crystal, space group, system, theory, remark, result, measured
trigonal Ca₂SF₂(011̄3) surface, P3̄m1, -, DFT (r2SCAN), -, surface energy γ 0.6 J/m², -
LaPu2O6, P-3m1, -, DFT (r2SCAN), the magnetic order is undecided, maximum magnetic moment on an individual atom 3.24 Bohr magnetons; volume magnetization μ0M 0.67 T; magnitude of the spin polarization at the Fermi level 100 %; energy of the lowest non-ferromagnetic order relative to the ferromagnetic state 2 meV per magnetic atom, -
orthorhombic Cu₂MgSiSe₄, Pmn2₁, -, hybrid DFT (HSE06), -, volume per atom 22 Å3/atom, "volume 21.98 Å³/atom (293 K, diffraction)"
Pd3Si, Pnma, "temperature: 300, doping: 20", scattering in proportion to the density of states in r2SCAN with spin-orbit coupling, -, "n-type Seebeck coefficient S (n = 10²⁰ cm⁻³, T = 300 K, scattering rate ∝ DOS) -1 μV/K; Seebeck coefficient at 300 K and a hole concentration of 10²⁰ cm⁻³ (scattering rate proportional to the DOS) -1 μV/K", -
triclinic Li₆MgNi₇O₁₆, P1̄, -, DFT (r2SCAN), -, theoretical density 4.58 g/cc; formation energy with respect to competing phases 36 meV atom⁻¹; cohesive energy per atom 4.51 eV/atom, -
Cu2FeI4, I-42m, -, the RPA on the spins' coupling (on r2SCAN+U's orbitals), too small to rank the orders, E_AFM − EFM (RPA) 0.0 meV per magnetic atom, -
orthorhombic NiCrTiS₄, Imma, -, DFT (r2SCAN), -, volume per atom 17 Å3/atom, -
orthorhombic Zr₄ZnO₂, Cmcm, -, DFT (r2SCAN), -, rigidity modulus 79 GPa; tensile modulus 204 GPa, -
IrSbTe, P213, -, HSE06+D3, -, Heyd–Scuseria–Ernzerhof (HSE06) bulk modulus B 159 GPa; HSE06 shear modulus G 101 GPa; Young's modulus calculated with HSE06 250 GPa; mean sound velocity vm 3.273 km s⁻¹; smallest directional shear modulus 88.1 GPa, -
triclinic Gd₃CuO₆, P1̄, -, r2SCAN+U, -, theoretical energy band gap 0.9 eV, -
hexagonal ZrMn₆Si₆, P6/mmm, -, "r2SCAN+DMFT at 600 K with a fixed double counting, paramagnetic", -, DMFT gap in the paramagnetic phase 0.0 eV; largest equal-time local moment along one axis in DMFT 2.16 Bohr magnetons, -
hexagonal LiCaP, P6̄m2, -, DFT (r2SCAN), -, compression modulus 51 GPa, -